DFT results

crystal, symmetry, theory, remark, result, experiment
BaMn2Sb2, I4/mmm, r²SCAN+rVV10, -, Mn spin magnetic moment m_s 4.12 μB, "ordered moment = 3.83 μB (tetragonal ThCr2Si2-type, single crystal, for Mn, 6 K, single-crystal neutron diffraction)"
MnPb2O4, No. 114, MS2, -, Mn spin magnetic moment m_s 2.32 μB, -
perovskite MnTbO3, -, r²SCAN+rVV10, 4f moments left out, Mn spin magnetic moment m_s 3.23 μB, "ordered moment = 3.9 μB (single crystal, for Mn, 15 K, neutron diffraction)"
MnBr2, P-3m1, r²SCAN+D4, -, Mn spin magnetic moment m_s 4.50 μB, "ordered moment = 5 μB (trigonal, for Mn, 1.35 K)"
Heusler GaMnRu2, -, vdW-DF3-opt2, -, Mn spin magnetic moment m_s 2.52 μB, -
rutile-type MnF2, -, MS2, -, Mn spin magnetic moment m_s 4.20 μB, "ordered moment = 5.12 μB (for Mn, neutron powder diffraction)"
Heusler AlVMn2, -, r²SCAN+D4, -, Mn spin magnetic moment m_s 3.26 μB; V spin magnetic moment m_s 1.99 μB, "ordered moment = 1.5 μB (for Mn, give or take 0.3, by neutron diffraction), ordered moment = 0.9 μB (for V, by neutron diffraction)"
L21 InMnCu2, -, BEEF-vdW, -, Mn spin magnetic moment m_s 3.83 μB, -
half-Heusler SnPtMn, -, LAK, -, Mn spin magnetic moment m_s 4.18 μB, "ordered moment = 3.52 μB (cubic half-Heusler, for Mn, 2 K, powder neutron diffraction)"
Heusler GaVMn2, No. 225, DFT (LDA), -, Mn spin magnetic moment m_s 1.13 μB; V spin magnetic moment m_s 0.45 μB, "ordered moment = -1.28 μB (for Mn, 295 K, neutron diffraction at room temperature), ordered moment = 0.71 μB (for V, 295 K, neutron diffraction at room temperature)"
Heusler-type Mn3Si, -, r²SCAN0, -, Mn spin magnetic moment m_s 4.30 μB, "ordered moment = 1.7 μB (DO3, for Mn, B site, neutron diffraction)"
alpha-MoMnO4, -, revTPSS, -, Mn spin magnetic moment m_s 3.98 μB, -
C14 Mn2Sc, -, vdW-DF3-opt2, -, Mn spin magnetic moment m_s 1.03 μB, -
MnNi, P4/mmm, optB88-vdW, -, Mn spin magnetic moment m_s 3.03 μB; Ni spin magnetic moment m_s 0.00 μB, "MnNi (tetragonal, P4/mmm): ordered moment = 4 μB (for Mn, 0 K)"
braunite (Mn7SiO12), -, DFT-r2SCAN, -, Mn spin magnetic moment m_s 4.09 μB, -
orthopyroxene MnGeO3, -, rev-vdW-DF2, -, Mn spin magnetic moment m_s 4.03 μB, "ordered moment = 4.37 μB (orthopyroxene (enstatite type), for Mn, 1.1 K, first Mn sublattice, neutron diffraction)"